First-principles data

Q: What does r2SCAN meta-GGA give for ordered Tl$_{2}$Ga$_{0.5}$Al$_{0.5}$Sb$_{3}$ [Pm] (in the unit cell of In$_{4}$GaAlSb$_{6}$) (remark: doubtful)?
A: The density of states N(E) averaged over approximately E$_{F}$ ± 0.4 eV is 0.065 states/eV per atom.

Task: estimate the DFT-LDA result for NbGeC$_{2}$ [P3m1].
Answer: calculated bandgap energy 0.00 eV

Q: What does DFT (PBE) give for Y3Co6Al2 [Im-3m]?
A: The cell parameter a is 8.892 Å.

Experimentally, SiC (R3m) has a volume of 10.36 Å³/atom (diffraction).
Task: estimate the rev-vdW-DF2 result for silicon carbide [P6$_{3}$/mmc].
Answer: cell volume per atom 8.5 Å3/atom

Task: estimate the SevenNet-l3i5 (machine-learned potential) result for Nb$_{4}$Ta$_{2}$C$_{3}$ [P$\bar{3}$m1] (+0.75% [1$\bar{1}$00] uniaxial strain).
Answer: E(ε) − E(0) 0.586 meV atom⁻¹ and tension-positive uniaxial stress 1.773 GPa

Q: What does PET-OMat-S (machine-learned potential) give for ordered Pb$_{3}$WO$_{5}$Br$_{1.5}$Cl$_{0.5}$ [Amm2] (uniaxial [001] strain of +2%, laterally clamped)?
A: The E(ε) − E(0) is 1.064 meV atom⁻¹ and the tension-positive uniaxial stress is 0.810 GPa.

Task: estimate the PBE+D3(BJ) result for SnVSe$_{4}$ [P$\bar{3}$m1] (-2.4% isotropic strain within the (0001) plane).
Answer: spin polarization ratio near the Fermi energy 60.44 %, largest on-site spin moment 1.187 μB, E(ε) − E(0) 9.641 meV atom⁻¹ and mean in-plane stress σ$_{∥}$ (positive = tensile) -2.943 GPa

Q: What does HSE06 hybrid DFT give for ordered In$_{0.5}$Ga$_{0.5}$P$_{0.5}$As$_{0.5}$ [Cm]?
A: The calculated smallest direct gap is 0.834 eV.

Q: What does r2SCAN meta-GGA give for an ultrathin sheet of tungsten disulphide (biaxially strained in plane by -0.75%)?
A: The E(ε) − E(0) is 2.218 meV atom⁻¹ and the mean in-plane 2D stress (positive = tensile) is -1.490 N/m.

Task: estimate the DFT (PBE) result for Pt$_{3}$RuZr$_{4}$Si$_{4}$ [Pm].
Answer: distance from ruthenium to the closest atom in its first coordination shell 2.424 Å and longest center-to-vertex distance in the Ru coordination polyhedron 2.491 Å

Task: estimate the DFT (PBEsol) result for ordered In$_{0.5}$Al$_{0.5}$N [I$\bar{4}$2d].
Answer: cell parameter a 4.700 Å, c-axis length 9.206 Å, ρ 5.547 g/cm³ and average nearest-neighbor distance 1.965 Å

Q: What does DFT-LDA give for hafnium monosulfide [P6$_{3}$mc]?
A: The cell volume per atom is 19.4 Å3/atom.

Task: estimate the MACE-MPA-0 (machine-learned potential) result for Ca2HfZrO6 [P4/mmm].
Answer: wavenumber of the lowest-lying optical phonon at the Brillouin zone centre (negative if imaginary) -158.5 1/cm

Q: What does DFT (PBEsol) give for ordered AlP$_{0.6}$As$_{0.4}$ [R3m] (+3% isotropic strain within the (0001) plane)?
A: The calculated smallest direct gap is 1.720 eV.

Task: estimate the MS2 result for an ultrathin sheet of ZrSnSe$_{2}$Te$_{2}$.
Answer: vacuum work function 5.61 eV

Q: What does DFT (PBEsol) give for ordered Mg$_{0.5}$Zn$_{0.5}$O [P3m1] (+3% isotropic strain within the (0001) plane) (remark: without LO-TO splitting)?
A: The top zone-centre optical mode is 512 1/cm.

In the lab, unstrained Fe0.5Ni0.5 (alloy, Fm-3m) shows a saturation moment per atom of 1.69 μB (experimental value quoted from Swartzendruber et al.).
Q: What does DFT (PBE) give for L10 FeNi [P4/mmm] (uniaxial [001] strain of +1.5%, laterally clamped)?
A: The magnetization M is 1.65 μ_B/atom.

Q: What does MACE-MPA-0 (machine-learned potential) give for Sc$_{2}$LuLaO$_{6}$ [R3]?
A: The E$_{form}$ is -3.58 eV per atom.

Task: estimate the WC result for In$_{8}$CdFe [C222] (+1.8% shear deformation between [010] and [100]).
Answer: calculated bandgap energy 0.00 eV

Task: estimate the DFT (PBEsol) result for Sn3SSeTe [P3m1].
Answer: ρ 6.127 g/cm³, average nearest-neighbor distance 2.959 Å, cell parameter a 4.248 Å, c-axis length 10.31 Å and d$_{avg}$ (Sn site to first-shell neighbours) 2.975 Å

Q: What does DFT (PBE) give for AgCo [P$\bar{6}$m2]?
A: The cell volume per atom is 14.6 Å3/atom.

Task: estimate the r2SCAN meta-GGA result for ordered SnZr$_{0.5}$Ti$_{0.5}$O$_{3}$ [Pmm2] (remark: doubtful).
Answer: harmonic average of the effective mass of holes over crystal directions 0.490 m_e

Q: What does vdW-DF-C09 give for GaBNP [P3m1] (4 GPa)?
A: The calculated bandgap energy is 0.00 eV.

Task: estimate the LDA (VWN) result for TiKH$_{3}$ [Pm$\bar{3}$m] (in the unit cell of KVH$_{3}$) (remark: doubtful).
Answer: density of states N(E) averaged over approximately E$_{F}$ ± 0.4 eV 0.667 states/eV per atom

Task: estimate the PET-MAD-S 1.6 (machine-learned potential) result for CoNi3Si8 [Pmmm] (+2% biaxial strain in the (001) plane, other dimensions held).
Answer: wavenumber of the lowest-lying optical phonon at the Brillouin zone centre (negative if imaginary) 131.1 1/cm

Q: What does rSCAN give for nickel trialuminide [R$\bar{3}$m] ((0001) in-plane biaxial strain of +1.5%, no out-of-plane cell relaxation)?
A: The density of states N(E) averaged over approximately E$_{F}$ ± 0.2 eV is 0.286 states/eV per atom.

In experiments on CuTi (P4/mmm), the volume is 14.08 Å³/atom (diffraction).
Q: What does PET-OMAD-S (machine-learned potential) give for CuTi [Amm2]?
A: The cell volume per atom is 13.9 Å3/atom.

Q: What does DFT (PBEsol) give for CuCo5Te8 [F-43m]?
A: The ρ is 8.007 g/cm³, the average nearest-neighbor distance is 2.457 Å, the cell parameter a is 10.46 Å and the average distance from the Te site to its 4 nearest neighbors is 2.498 Å.

Q: What does DFT (PBE) give for Sn$_{2}$CdAu [P$\bar{6}$m2] (+1.2% [11$\bar{2}$0] uniaxial strain)?
A: The density of states N(E) averaged over approximately E$_{F}$ ± 0.2 eV is 0.469 states/eV per atom, the E(ε) − E(0) is 0.451 meV atom⁻¹ and the tension-positive uniaxial stress is 0.415 GPa.

Task: estimate the GFN1-xTB (tight binding) result for AlB3N4 [P3m1] (-1% biaxial strain in the (11-20) plane) (remark: doubtful).
Answer: electron band mass 2.10 m_e

Task: estimate the PET-OMAD-S (machine-learned potential) result for HfSiC2 [P63mc] (remark: without LO-TO splitting).
Answer: top zone-centre optical mode 830 1/cm

Task: estimate the PET-OMAD-S (machine-learned potential) result for Cd4S2SeTe [Pm] (remark: without LO-TO splitting).
Answer: top zone-centre optical mode 267 1/cm